Simulation summary

Crystal	Space group	Case	Theory	Result	observed
Ni6BSi2	P-62m	-0.5% (0001) biaxial strain	PBE+D2	density of electronic states g(E) within roughly 0.2 eV on either side of the Fermi level 0.449 states/eV per atom	-
Hf2TiIrSi4	Pm	-2.25% uniaxial strain along [010], other dimensions held	r2SCAN	theoretical energy gap 0.00 eV	-
IrO2	P42/mnm	+1% biaxial strain in the (110) plane	PBEsol	atomic volume 10.8 Å^3/atom	unstrained IrO2 (P42/mnm): volume 10.68 Å³/atom (diffraction)
lithium hexafluoroarsenate (LiAsF6)	R-3	uniaxial strain ε = -1% along [11-20]	r2SCAN	theoretical energy gap 5.89 eV	-